First-principles data

Q: What does r2SCAN+D3(BJ) give for C5H10N2S2 [C2/c, #15]?
A: The theoretical E_g is 3.64 eV.

Task: estimate the HSE06+D3(BJ) result for C6H10Cl4N4Ni [P-1, #2].
Answer: theoretical E_g 3.71 eV

Task: estimate the r2SCAN+SOC result for Zr2AgNi3In2 [P-4m2].
Answer: theoretical E_g 0.00 eV

Task: estimate the DFT-r2SCAN result for As2 Sr1 Tl2 [R-3m, #166].
Answer: theoretical E_g 0.00 eV

Q: What does optPBE-vdW give for Cu1 In8 Ni2 Pd1 [P422, #89]?
A: The theoretical E_g is 0.00 eV.

Task: estimate the HSE06+D3(BJ) result for diarsenic trisulfide (As2S3) [Pnma, #62].
Answer: theoretical E_g 1.82 eV
Experimentally, As2S3 (monoclinic alpha (orpiment), P21/c) has a band gap of 2.7 eV (optical absorption).

Task: estimate the rSCAN result for Ba2CoAuN [P4/mmm] (+1% biaxial strain in the (001) plane).
Answer: theoretical E_g 0.00 eV

Q: What does TASK give for InGa4P4Sb [R3m] (on the lattice of InAl4P4Sb)?
A: The theoretical E_g is 0.57 eV.

Task: estimate the HSEsol result for P1 Sn1 Te2 Y4 [Imma, #74] (46% unlike-species pairs, C2/m ordering).
Answer: theoretical E_g 0.00 eV

Q: What does DFT-HSE06 give for La4GeP2Se [P-1]?
A: The theoretical E_g is 0.00 eV.

Task: estimate the DFT-r2SCAN result for In6AlAs2P5 [Cm].
Answer: theoretical E_g 1.02 eV

Q: What does DFT-r2SCAN give for Hf1 Pt2 S6 [C2/m, #12]?
A: The theoretical E_g is 1.08 eV.

Q: What does DFT (LDA) give for Bi1 In1 Se2 [R3m, #160] (remark: doubtful: the k-points may have missed a band edge, or a crossing of bands)?
A: The theoretical E_g is 0.52 eV.

Q: What does vdW-DF-cx give for Nb1 Se8 Sn2 Ti1 [P3m1, #156] ((0001) biaxial strain, ε = -3%)?
A: The theoretical E_g is 0.00 eV.

Q: What does DFT-HSE06 give for Hf5Mn4Cu [P4/mmm] (+2.4% uniaxial strain along [110], other dimensions held)?
A: The theoretical E_g is 0.00 eV.

Task: estimate the AM05 result for Ga1 H6 Y1 [Fm-3m, #225].
Answer: theoretical E_g 1.56 eV

Task: estimate the HISS result for B1 Pt4 U1 [P6/mmm, #191].
Answer: theoretical E_g 0.00 eV

Task: estimate the DFT-HSE06 result for Nb3VMoC5 [Cm].
Answer: theoretical E_g 0.00 eV

Task: estimate the DFT-PBEsol result for Al3 Cu1 Ni1 Pt1 [Pmm2, #25] (P = 2.5 GPa).
Answer: theoretical E_g 0.00 eV

Q: What does B3LYP give for Au1 Cu1 Rb2 Te2 [C2/m, #12]?
A: The theoretical E_g is 2.77 eV.

Q: What does DFT-HSE06 give for CoFeBi2O8 [Cmmm] (+2.25% biaxial strain in the (100) plane, other dimensions held)?
A: The theoretical E_g is 0.00 eV.

Task: estimate the DFT-HSE06 result for alpha-molybdic oxide (+1.6% (100) biaxial strain, out-of-plane dimension fixed).
Answer: theoretical E_g 3.43 eV
Measurements on unstrained MoO3 (orthorhombic alpha-MoO3, Pnma) find a band gap of 3.2 eV.

Task: estimate the DFT-HSE06 result for gallium monoxide (GaO) [Imm2, #44].
Answer: theoretical E_g 2.68 eV

Q: What does DFT-HSE06 give for S3 Se3 Sn1 Zr2 [P3m1, #156]?
A: The theoretical E_g is 0.87 eV.

Task: estimate the HSEsol result for Mn1 O8 Sn2 Ta1 [Immm, #71].
Answer: theoretical E_g 2.22 eV

Task: estimate the DFT-HSE06 result for Cu2 La3 Sn4 [C2/m, #12] (+2% (100) biaxial strain, out-of-plane dimension fixed).
Answer: theoretical E_g 0.00 eV

Task: estimate the r2SCAN+SOC result for Cl5 Cu1 Fr2 [P4/mmm, #123].
Answer: theoretical E_g 0.00 eV

Q: What does DFT-HSE06 give for As2 Ba1 Na4 [R-3m, #166] ((10-10) biaxial strain, ε = +3%)?
A: The theoretical E_g is 0.99 eV.

Q: What does r2SCAN+rVV10 give for hafnium monosilicide (HfSi) [Cmmm, #65]?
A: The theoretical E_g is 0.00 eV.

Q: What does DFT-PBEsol give for Cu3As2O8 [P-1] (-0.75% uniaxial strain along [100]) (remark: not the ground state)?
A: The theoretical E_g is 0.00 eV.

Q: What does DFT-r2SCAN give for Co3 Zr1 [Pm-3m, #221]?
A: The theoretical E_g is 0.00 eV.

Task: estimate the DFT-HSE06 result for Au5In [R32].
Answer: theoretical E_g 0.00 eV